## monoclinic HfO2 (space group P21/c), -3.6% uniaxial strain along [100]
DFT-r2SCAN results
frequency of the lowest Γ-point optical mode (negative values denote imaginary frequencies): 133.7 cm^-1
average lattice thermal conductivity at 300 K: 14.05 W m⁻¹ K⁻¹
directionally averaged lattice thermal conductivity at 300 K without isotope scattering: 14.10 W m⁻¹ K⁻¹
expt.: unstrained HfO2 (monoclinic, P21/c): thermal conductivity 1.67 W/(m K) (311 K)

## Ba2MgAl2O6 (space group R-3m, rhombohedral)
LMBJ results
conduction-band effective mass: 0.50 m_0

## PdV (space group Pm-3m, cubic)
DFT-r2SCAN results
ΔH_f: -0.09 eV/atom

## GaAl2N3 (space group P3m1), at 1.5 GPa
DFT-HSE06 results
calculated lowest direct band-gap energy E_dir: 4.402 eV
expt.: GaAl2N3 (alloy, P63mc): band gap 4.87 eV (film, optical transmittance and reflectance)